First-principles data

crystal & symmetry & theory & remark & volume per atom [Å³/atom] & measured \\
\hline
ZnBaSi & P63/mmc, hexagonal & PET-OMat-S (machine-learned potential) & - & 27 & volume 26.90 Å³/atom (diffraction) \\
strontium telluride & P63/mmc, hexagonal & DFT-r2SCAN & - & 38 & - \\
PdIrLa & Imma, orthorhombic & DFT-HSE06 & - & 19 & - \\
Sn4Au2Ni & C2/m, monoclinic & DFT-PBEsol & - & 22 & - \\
ordered Zr0.5Ti0.5Pd & P4/mmm, tetragonal & MS-PBEl & - & 17 & - \\
Cs2GeBr3Cl2I & Cm, monoclinic & PET-OMat-S (machine-learned potential) & - & 38 & - \\
AgCuO2 & I4122, tetragonal & DFT-r2SCAN & - & 13 & AgCuO2 (R-3m): volume 12.39 Å³/atom (diffraction) \\
ordered Fe2Se0.5S2.5 & C2, monoclinic & SevenNet-0 (machine-learned potential) & doubtful: it relaxed to a cell whose proportions differ from the given one's by over 8% & 14 & - \\
Sn2LaNaO6 & P4/mmm, tetragonal & DFT-r2SCAN & - & 13 & - \\
ZnLiNaSe2 & C2/m, monoclinic & DFT-r2SCAN & - & 22 & - \\
SnGeSeTe & R3m & SevenNet-l3i5 (machine-learned potential) & - & 29 & - \\
Cu2MoSe4 & I-42m & r2SCAN+rVV10 & - & 23 & - \\
orthorhombic silver indium diselenide & - & DFT-r2SCAN & - & 28 & AgInSe2 (I-42d): volume 27.00 Å³/atom (diffraction) \\
Cu3PtCo3 & R3m, rhombohedral & MACE-MPA-0 (machine-learned potential) & - & 12 & - \\
GaIn5P6 & C2, monoclinic & DFT-r2SCAN & - & 25 & - \\
ZrYHCl & R3m, rhombohedral & DFT-PBEsol & - & 19 & - \\
AlZnIr2 & Fm-3m, cubic & DFT-r2SCAN & - & 13 & - \\
Ni2PdCo & P4/mmm, tetragonal & PET-OMat-S (machine-learned potential) & - & 12 & - \\
PtSnWS6 & C2 & r2SCAN+rVV10 & - & 21 & - \\
MnCrY2O6 & P21/c, monoclinic & DFT-PBEsol & not the ground state & 11 & - \\
Ti4SiC2As & P-6m2, hexagonal & DFT-PBEsol & - & 13 & - \\
ZnCs2Cl2F3 & Cmmm, orthorhombic & SevenNet-l3i5 (machine-learned potential) & - & 25 & - \\
NiZr2GeSi & C2/m, monoclinic & DFT-PBEsol & - & 16 & - \\
Pd4Ni2TiSc & P-4m2, tetragonal & MACE-MPA-0 (machine-learned potential) & - & 15 & - \\